DFT-PBE gives trigonal MnFe₂Ni₉ (P3̄m1) ((0001) plane strained biaxially by +3%) a net magnetization of 1.2 μB/atom. When AgCrSe2 (R3m) is measured, the saturation moment per atom is 0.7 μB (hexagonal delafossite-type, polar R3m, single crystal, in a saturating field, pulsed-field magnetization). PBE+rVV10L+U gives rhombohedral AgCrSe₂ (R3m) a net magnetization of 0.8 μB/atom.